Calculated properties

Q: What does r²SCAN give for hexagonal ZrO ([1-100] axis strained uniaxially by +1.6%)?
A: The a is 5.344 Å, the unit-cell parameter c is 3.179 Å, the D_calc is 6.861 g/cc, the average distance from each atom to its closest neighbor is 2.187 Å, the minimum first-shell coordination distance d_min of O is 2.144 Å and the maximum first-shell bond length around oxygen is 2.274 Å.

Task: estimate the r²SCAN result for Ca3MgSr2Ba6 (space group Imm2) ([100] axis strained uniaxially by -0.75%).
Answer: a 6.590 Å, unit cell dimension b 19.98 Å, unit-cell parameter c 9.564 Å, D_calc 3.016 g/cc, average distance from each atom to its closest neighbor 3.952 Å and minimum first-shell coordination distance d_min of Mg 3.836 Å

Q: What does r²SCAN give for In3ZrHf2Mg6 (space group C2/m)?
A: The a is 10.90 Å, the unit cell dimension b is 6.126 Å, the unit-cell parameter c is 7.604 Å, the D_calc is 6.142 g/cc, the average distance from each atom to its closest neighbor is 3.060 Å and the ∠(a, c) of the conventional cell is 92.08 °.

Q: What does r²SCAN give for SrGeV2O8 (space group P-3)?
A: The a is 5.250 Å, the unit-cell parameter c is 6.801 Å, the D_calc is 3.991 g/cc and the average distance from each atom to its closest neighbor is 1.792 Å.

Q: What does r²SCAN give for Li3Cl2At (space group Imm2)?
A: The a is 4.225 Å, the unit cell dimension b is 12.66 Å, the unit-cell parameter c is 5.597 Å, the D_calc is 3.347 g/cc and the average distance from each atom to its closest neighbor is 2.453 Å.

Task: estimate the r2SCAN+D3(BJ) result for BiPSe2I2 (space group Pm).
Answer: a 6.837 Å, unit cell dimension b 3.997 Å, unit-cell parameter c 7.189 Å, D_calc 5.520 g/cc, average distance from each atom to its closest neighbor 2.703 Å and ∠(a, c) of the conventional cell 93.86 °

Q: What does r²SCAN give for SnGe5 (space group P3m1)?
A: The a is 4.126 Å, the unit-cell parameter c is 10.12 Å, the D_calc is 5.366 g/cc, the average distance from each atom to its closest neighbor is 2.486 Å, the minimum first-shell coordination distance d_min of Sn is 2.578 Å and the maximum first-shell bond length around tin is 2.650 Å.

Q: What does r²SCAN give for Au2BaO4 (space group I41/a)?
A: The a is 6.473 Å, the unit-cell parameter c is 10.27 Å, the D_calc is 9.189 g/cc, the average distance from each atom to its closest neighbor is 2.114 Å, the minimum first-shell coordination distance d_min of Ba is 2.763 Å and the maximum first-shell bond length around barium is 2.773 Å.
As measured, it has a = 6.43 Å (single crystal, single-crystal X-ray diffraction).

Task: estimate the GGA-PBEsol result for RbAsCl3F (space group P1) (-4.5% equibiaxial strain in (001)) (remark: doubtful).
Answer: a 4.881 Å, unit cell dimension b 5.009 Å, unit-cell parameter c 8.175 Å, minimum first-shell coordination distance d_min of F 1.764 Å, maximum first-shell bond length around fluorine 1.764 Å and relative change in the (001) interplanar spacing 4.667 %

Task: estimate the r²SCAN result for Co5NbTi4 (space group P4/mmm) (P = 1.5 GPa).
Answer: a 2.997 Å, unit-cell parameter c 15.01 Å, D_calc 7.134 g/cc, average distance from each atom to its closest neighbor 2.580 Å, minimum first-shell coordination distance d_min of Co 2.554 Å and maximum first-shell bond length around cobalt 2.997 Å

Task: estimate the r²SCAN result for Sr2RuGa (space group R3m) (at 1.5 GPa).
Answer: a 4.239 Å, unit-cell parameter c 24.10 Å, D_calc 4.597 g/cc, average distance from each atom to its closest neighbor 2.836 Å, minimum first-shell coordination distance d_min of Ru 2.447 Å and maximum first-shell bond length around ruthenium 2.447 Å

Q: What does r²SCAN give for MgLaRh4 (space group F-43m)?
A: The a is 7.497 Å, the D_calc is 9.061 g/cc and the average distance from each atom to its closest neighbor is 2.794 Å.

Task: estimate the r²SCAN result for Ni2YbSi2 (space group I4/mmm) (remark: doubtful).
Answer: a 3.917 Å and unit-cell parameter c 9.557 Å

Q: What does r²SCAN give for SiGe4C (space group P3m1) ([1-100] axis strained uniaxially by +2.25%)?
A: The a is 3.806 Å, the unit-cell parameter c is 9.207 Å, the D_calc is 4.824 g/cc, the average distance from each atom to its closest neighbor is 2.209 Å, the minimum first-shell coordination distance d_min of C is 1.987 Å and the maximum first-shell bond length around carbon is 2.311 Å.

Task: estimate the r²SCAN result for Mg3BN3 (space group P4/mmm) ([110] axis strained uniaxially by +1.2%).
Answer: a 3.087 Å, unit-cell parameter c 7.838 Å, D_calc 2.796 g/cc, average distance from each atom to its closest neighbor 1.747 Å, minimum first-shell coordination distance d_min of N 1.341 Å and maximum first-shell bond length around nitrogen 2.202 Å
In the lab, Mg3BN3 (hexagonal, Mg3BN3(I), low-pressure phase, P63/mmc) shows a density of 2.39 g/cm³.

Task: estimate the GGA-PBEsol result for SnGe2 (space group C2/m).
Answer: a 7.311 Å, unit cell dimension b 12.71 Å, unit-cell parameter c 4.176 Å, D_calc 5.501 g/cc, average distance from each atom to its closest neighbor 2.528 Å and average bond length from Sn to its 4 closest atoms 2.711 Å

Q: What does r²SCAN give for Mg5SSeTe3 (space group R3m) ([0001] axis strained uniaxially by +0.8%)?
A: The a is 4.368 Å, the unit-cell parameter c is 54.36 Å, the D_calc is 3.413 g/cc, the average distance from each atom to its closest neighbor is 2.629 Å, the minimum first-shell coordination distance d_min of S is 2.451 Å and the maximum first-shell bond length around sulfur is 2.602 Å.

Q: What does r2SCAN+rVV10 give for MnS2 (space group R-3m)?
A: The a is 3.353 Å, the unit-cell parameter c is 17.25 Å, the D_calc is 3.531 g/cc, the average distance from each atom to its closest neighbor is 2.337 Å and the average bond length from Mn to its 6 closest atoms is 2.337 Å.
Experiment gives MnS2 (hauerite (pyrite type), Pa-3) a density of 3.463 g/cm³ (natural mineral, specific gravity).

Task: estimate the r²SCAN result for Cd2SSe (space group P-4m2).
Answer: a 4.251 Å, unit-cell parameter c 6.006 Å, D_calc 5.138 g/cc, average distance from each atom to its closest neighbor 2.582 Å, minimum first-shell coordination distance d_min of Cd 2.562 Å and maximum first-shell bond length around cadmium 2.644 Å

Q: What does r²SCAN give for Cu4ZrS4 (space group I-42m) (-1.6% biaxial strain in the (110) plane)?
A: The a is 5.537 Å, the unit-cell parameter c is 10.57 Å, the D_calc is 4.857 g/cc, the average distance from each atom to its closest neighbor is 2.298 Å, the minimum first-shell coordination distance d_min of Zr is 2.386 Å and the maximum first-shell bond length around zirconium is 2.403 Å.

Task: estimate the HSE06+D3 result for CBrN (space group Pmmn).
Answer: a 4.142 Å, unit cell dimension b 6.046 Å, unit-cell parameter c 5.740 Å, D_calc 2.447 g/cc, average distance from each atom to its closest neighbor 1.363 Å and minimum first-shell coordination distance d_min of N 1.157 Å
Experimentally, CBrN (Pmmn) has a density of 2.005 g/cm³.

Task: estimate the r²SCAN result for YN (space group P63/mmc).
Answer: a 4.019 Å, unit-cell parameter c 4.904 Å, D_calc 4.982 g/cc and average distance from each atom to its closest neighbor 2.320 Å
In the lab, YN (Fm-3m) shows a density of 5.89 g/cm³ (X-ray density).

Task: estimate the r²SCAN result for SrTa2S5O (space group Cm) (+1% uniaxial strain along [001]).
Answer: a 6.260 Å, unit cell dimension b 10.23 Å, unit-cell parameter c 6.349 Å, D_calc 5.132 g/cc, average distance from each atom to its closest neighbor 2.285 Å and minimum first-shell coordination distance d_min of S 2.419 Å

Q: What does r²SCAN give for TaMo2TiSi4 (space group Pmm2) ([010] axis strained uniaxially by -1.5%)?
A: The a is 3.138 Å, the unit cell dimension b is 7.846 Å, the unit-cell parameter c is 4.808 Å, the D_calc is 7.479 g/cc, the average distance from each atom to its closest neighbor is 2.579 Å and the minimum first-shell coordination distance d_min of Si is 2.554 Å.

Task: estimate the r²SCAN result for 312 MAX phase Ti3C2Ge.
Answer: a 3.089 Å, unit-cell parameter c 17.82 Å, D_calc 5.418 g/cc and average distance from each atom to its closest neighbor 2.215 Å
As measured, it has a = 3.087 Å (powder, X-ray diffraction) and a density of 5.55 g/cm³ (theoretical density from lattice parameters).

Q: What does r²SCAN give for InPdPtSc (space group F-43m)?
A: The a is 6.535 Å, the D_calc is 10.98 g/cc, the average distance from each atom to its closest neighbor is 2.830 Å, the minimum first-shell coordination distance d_min of Pd is 2.830 Å and the maximum first-shell bond length around palladium is 2.830 Å.

Q: What does r²SCAN give for ordered Ga0.5Al0.5N (space group Pmmn) (-2% equibiaxial strain in (100))?
A: The a is 2.945 Å, the unit cell dimension b is 4.045 Å, the unit-cell parameter c is 5.738 Å, the D_calc is 6.060 g/cc, the average distance from each atom to its closest neighbor is 2.017 Å and the minimum first-shell coordination distance d_min of N is 2.010 Å.

Task: estimate the r²SCAN result for Ta2La4Na2S11O (space group P1) (P = 4.5 GPa).
Answer: a 6.294 Å, unit cell dimension b 7.126 Å, unit-cell parameter c 9.435 Å, D_calc 5.228 g/cc, average distance from each atom to its closest neighbor 2.448 Å and minimum first-shell coordination distance d_min of La 2.498 Å

Task: estimate the r²SCAN result for ordered Sn0.125Ge0.75Si0.125 (space group P3m1).
Answer: a 4.065 Å, unit-cell parameter c 13.36 Å, D_calc 5.062 g/cc and average distance from each atom to its closest neighbor 2.472 Å

Q: What does r²SCAN give for rutile SnO2 (space group P42/mnm) ([001] axis strained uniaxially by +3.6%)?
A: The a is 4.708 Å, the unit-cell parameter c is 3.323 Å, the D_calc is 6.796 g/cc, the average distance from each atom to its closest neighbor is 2.044 Å, the minimum first-shell coordination distance d_min of O is 2.044 Å and the maximum first-shell bond length around oxygen is 2.101 Å.
Measurements on unstrained SnO2 (cassiterite, P42/mnm) find a density of 6.9 g/cm³ (specific gravity). Measurements on unstrained SnO2 (rutile, P42/mnm) find a = 4.737, c = 3.186 Å (low temperature).

Task: estimate the r²SCAN result for Mg3ZnGe2O8 (space group R-3m).
Answer: a 5.865 Å, unit-cell parameter c 14.24 Å, D_calc 4.834 g/cc and average distance from each atom to its closest neighbor 1.864 Å

Task: estimate the r²SCAN result for TaB (space group Cmcm).
Answer: a 3.277 Å, unit cell dimension b 8.687 Å, unit-cell parameter c 3.155 Å, D_calc 14.18 g/cc and average distance from each atom to its closest neighbor 2.141 Å
In the lab, it shows a = 3.279, b = 8.67, c = 3.155 Å (polycrystal, X-ray diffraction, on the paper's own axes) and a density of 14 g/cm³ (ceramic, bulk density).